DFT results

Task: estimate the r²SCAN result for ordered Hg0.5Zn0.5Se in P3m1 (remark: without LO-TO splitting).
Answer: highest phonon wavenumber at q = 0 (without LO–TO splitting) 208 cm⁻¹

Task: estimate the GFN1-xTB (tight binding) result for wurtzite GaAs in P63mc (+1.5% biaxial strain in the (0001) plane) (remark: without LO-TO splitting).
Answer: highest phonon wavenumber at q = 0 (without LO–TO splitting) 207 cm⁻¹
When GaAs (P63mc) is measured, the highest zone-centre phonon is 267 cm⁻¹ (nanostructure, Raman scattering at room temperature).

Task: estimate the GGA-PBE result for ordered Hf0.5Zr0.5N in P-6m2 (+3.6% uniaxial strain along [0001]) (remark: without LO-TO splitting).
Answer: highest phonon wavenumber at q = 0 (without LO–TO splitting) 568 cm⁻¹

Q: What does GGA-PBE give for a sheet of CdCl2 (+0.8% biaxial strain in its plane) (remark: without LO-TO splitting)?
A: The highest phonon wavenumber at q = 0 (without LO–TO splitting) is 223 cm⁻¹.

Task: estimate the GGA-PBEsol result for ordered In0.25Al0.75 in P-6m2 (on the lattice of CdAl3) (remark: without LO-TO splitting).
Answer: highest phonon wavenumber at q = 0 (without LO–TO splitting) 329 cm⁻¹

Task: estimate the r²SCAN result for Cu1 Te1 in F-43m (remark: without LO-TO splitting).
Answer: highest phonon wavenumber at q = 0 (without LO–TO splitting) 185 cm⁻¹

Q: What does EAM (force field) give for Co1 Fe1 Pd1 in P3m1 (remark: without LO-TO splitting)?
A: The highest phonon wavenumber at q = 0 (without LO–TO splitting) is 260 cm⁻¹.

Q: What does GGA-PBEsol give for Ba2 Nb1 O6 Zr1 in P4/mmm (remark: without LO-TO splitting)?
A: The highest phonon wavenumber at q = 0 (without LO–TO splitting) is 648 cm⁻¹.

Task: estimate the GGA-PBE result for B2 CoAl in Pm-3m (+1% uniaxial strain along [111]) (remark: without LO-TO splitting).
Answer: highest phonon wavenumber at q = 0 (without LO–TO splitting) 329 cm⁻¹

Task: estimate the GFN1-xTB (tight binding) result for GeSi3 in P3m1 (remark: without LO-TO splitting).
Answer: highest phonon wavenumber at q = 0 (without LO–TO splitting) 444 cm⁻¹
When Si0.75Ge0.25 (diamond-type random alloy, Fd-3m) is measured, the highest zone-centre phonon is 502 cm⁻¹ (film, 300 K, Raman scattering).

Q: What does GGA-PBEsol give for ordered Sn0.25Si0.25Ge0.5 in P-4m2 (+1.2% uniaxial strain along [001]) (remark: without LO-TO splitting)?
A: The highest phonon wavenumber at q = 0 (without LO–TO splitting) is 352 cm⁻¹.

Q: What does MACE-MPA-0+D3(BJ) (machine-learned potential) give for Mg1 O3 Si1 in R32 (remark: without LO-TO splitting)?
A: The highest phonon wavenumber at q = 0 (without LO–TO splitting) is 827 cm⁻¹.
In the lab, Mg1 O3 Si1 (R-3) shows a highest zone-centre phonon of 802 cm⁻¹ (powder, 293 K, Raman spectroscopy).

Q: What does PET-OMat-S (machine-learned potential) give for Ag1 Sr1 Zn2 in P4/mmm (remark: without LO-TO splitting)?
A: The highest phonon wavenumber at q = 0 (without LO–TO splitting) is 180 cm⁻¹.

Task: estimate the PET-OMat-S (machine-learned potential) result for CdO in P42/mnm (remark: without LO-TO splitting).
Answer: highest phonon wavenumber at q = 0 (without LO–TO splitting) 468 cm⁻¹
As measured, CdO (rocksalt, Fm-3m) has a highest zone-centre phonon of 262 cm⁻¹ (infrared measurements).

Q: What does MACE-MPA-0 (machine-learned potential) give for Sr2ScNbO6 in P4/mmm (remark: without LO-TO splitting)?
A: The highest phonon wavenumber at q = 0 (without LO–TO splitting) is 759 cm⁻¹.

Task: estimate the GFN1-xTB (tight binding) result for Al1 As3 Ga2 in P3m1 (+1.6% biaxial strain in the (0001) plane) (remark: without LO-TO splitting).
Answer: highest phonon wavenumber at q = 0 (without LO–TO splitting) 323 cm⁻¹

Task: estimate the r²SCAN result for tetragonal SrWO4 (at 8 GPa) (remark: without LO-TO splitting).
Answer: highest phonon wavenumber at q = 0 (without LO–TO splitting) 954 cm⁻¹
Measurements on SrWO4 (I41/a) at ambient pressure find a highest zone-centre phonon of 921 cm⁻¹ (room-temperature Raman scattering).

Task: estimate the GGA-PBEsol result for I6 Na1 Pt1 Rb1 in F-43m (remark: without LO-TO splitting).
Answer: highest phonon wavenumber at q = 0 (without LO–TO splitting) 187 cm⁻¹

Task: estimate the r²SCAN result for MgZn in P-6m2 (+1.5% biaxial strain in the (0001) plane) (remark: without LO-TO splitting).
Answer: highest phonon wavenumber at q = 0 (without LO–TO splitting) 259 cm⁻¹

Q: What does EAM (force field) give for α-Zr in P63/mmc (-3% biaxial strain in the (10-10) plane) (remark: without LO-TO splitting)?
A: The highest phonon wavenumber at q = 0 (without LO–TO splitting) is 188 cm⁻¹.

Task: estimate the GGA-PBEsol result for ordered In0.5Ga0.5N in P3m1 (-1.5% uniaxial strain along [11-20], other dimensions held) (remark: without LO-TO splitting).
Answer: highest phonon wavenumber at q = 0 (without LO–TO splitting) 658 cm⁻¹

Q: What does PET-OMat-S+D3(BJ) (machine-learned potential) give for Nb2 Pd3 Te8 in Pbam (remark: without LO-TO splitting)?
A: The highest phonon wavenumber at q = 0 (without LO–TO splitting) is 248 cm⁻¹.

Task: estimate the PET-OMat-S (machine-learned potential) result for NiAs-type MnSe in P63/mmc (+1% uniaxial strain along [1-100], other dimensions held) (remark: without LO-TO splitting).
Answer: highest phonon wavenumber at q = 0 (without LO–TO splitting) 187 cm⁻¹

Task: estimate the MACE-MPA-0 (machine-learned potential) result for C15 ZrV2 in Fd-3m (remark: without LO-TO splitting).
Answer: highest phonon wavenumber at q = 0 (without LO–TO splitting) 144 cm⁻¹